Calculated properties

r2SCAN+D4 run on Bi(TeO3)F in P21/c finished: atomic volume = 15.2 Å³/atom
DFT (r2SCAN) run on hexagonal intermetallic MgAuIn in P6̄2m finished: atomic volume = 20.4 Å³/atom
DFT (r2SCAN) run on tetragonal SrAl₇P (strontium aluminum phosphide) in I4mm finished: atomic volume = 18.5 Å³/atom
optB86b-vdW run on tetragonal K₄OBr₂ in I4/mmm finished: atomic volume = 30.6 Å³/atom; vs experimental value: volume = 31.25 Å³/atom (diffraction)
DFT (r2SCAN) run on tetragonal MgPdAs (magnesium palladium arsenide) in I4/mmm finished: atomic volume = 17.6 Å³/atom
DFT-PBE run on cubic PdH (palladium hydride) in Fm3̄m finished: atomic volume = 8.8 Å³/atom; vs experimental value: volume = 8.52 Å³/atom (diffraction)
DFT (r2SCAN) run on tetragonal PrAgSb₂ (praseodymium silver antimonide) in P4/nmm finished: atomic volume = 26.2 Å³/atom
DFT (r2SCAN) run on orthorhombic LiZn₂BO₄ in Pmn2₁ finished: atomic volume = 9.5 Å³/atom
DFT (r2SCAN) run on tetragonal ScTiIr₅P₂ (scandium titanium iridium phosphide) in P4/mmm finished: atomic volume = 14.6 Å³/atom
DFT-PBEsol run on monoclinic Bi₂ZnPdO₆ (bismuth zinc palladium oxide) in P2₁/c finished: atomic volume = 12.3 Å³/atom
r2SCANh run on In4As2Se3 in Imm2 finished: atomic volume = 29.8 Å³/atom
DFT-PBE run on KMg2Au4 in I4/mmm finished: atomic volume = 21.2 Å³/atom
hybrid DFT (HSE06) run on rhombohedral InF₃ (indium fluoride) in R3̄c finished: atomic volume = 16.5 Å³/atom; vs experimental value: volume = 15.19 Å³/atom (diffraction)
DFT (r2SCAN) run on AgBiTi2O6 in R3 finished: atomic volume = 11.9 Å³/atom
r2SCAN+U run on rhombohedral Li₄Ni₃FeO₈ (lithium nickel iron oxide) in R3̄m finished: atomic volume = 8.5 Å³/atom
r2SCAN+rVV10 run on cubic Cs₂RbCoCl₆ (cesium rubidium cobalt chloride) in Fm3̄m, no spin finished: atomic volume = 29.5 Å³/atom